Calculated properties

formula  symmetry  theory  remark  formation energy [eV per atom]  observed
CsGa₂LiS₄  I4̄, No. 82  PET-OMAD-S (machine-learned potential)  -  -0.91  -
Ta2Nb2AsSb3  Pmm2  r2SCAN meta-GGA  -  -0.23  -
Br₃Cl₃GaLuRb₂  P1, No. 1  HSE06 hybrid DFT  -  -1.89  -
AgCuZn4  P4/mmm  HSE06 hybrid DFT  -  0.12  -
HfMgO₆Sc₂  R3̄, No. 148  HSE06 hybrid DFT  -  -3.42  -
PbSeTeZn  R3m, No. 160  DFT-LDA  doubtful: it includes the strain energy of another functional's geometry  -0.29  -
L10 NiPd  -  DFT-LDA  doubtful: it includes the strain energy of another functional's geometry  0.11  -
YScCu2Si2  Imm2  HSE06 hybrid DFT  -  -0.69  -
K3TlBr4  Pm-3m  DFT (PBEsol)  -  -1.61  -
CaGaIrSi  R3m, No. 160  optB88-vdW  -  -0.65  -
Ga4NSb2As  I-42m  PET-OMat-S (machine-learned potential)  -  -0.08  -
As₄BeGe₂Mg  I4̄, No. 82  r2SCAN meta-GGA  -  -0.27  -
SnZr₂  P6₃/mmc, No. 194  MS0  -  -0.60  -
CP₃Zr₄  Pm3̄m, No. 221  r2SCAN meta-GGA  -  -1.23  -
AsF₄O₄Sb₃  P1, No. 1  HSE06+D3(BJ)  -  -1.72  -
Al₄Au₃Ca₂Pt₃  Cmmm, No. 65  optB86b-vdW  -  -0.77  -
ordered Sc₀.₅In₀.₅N  P2/m, No. 10  DFT-LDA  -  -1.13  -
MoZn  P2₁/m, No. 11  HSE06 hybrid DFT  doubtful: it includes the strain energy of another functional's geometry  0.09  -
PtSe₆SnTi  Cm, No. 8  optB86b-vdW  doubtful: it includes the strain energy of another functional's geometry  -0.59  -
Mg₃SSeTe₂Zn  Pm, No. 6  DFT-LDA  doubtful: it includes the strain energy of another functional's geometry  -0.92  -
ScYZr  I4mm, No. 107  MS-PBEl  -  0.09  -
AuC₂SV₄  P6̄m2, No. 187  MACE-MPA-0 (machine-learned potential)  -  -0.59  -
Ca₆OSSi₂  C2/m, No. 12  DFT-LDA  -  -1.45  -
FeNi2Ge  Fm-3m  DFT (PBEsol)  -  -0.16  FeNi2Ge (alloy, Pm-3m): formation enthalpy -0.2674 eV/atom (high-temperature direct reaction calorimetry)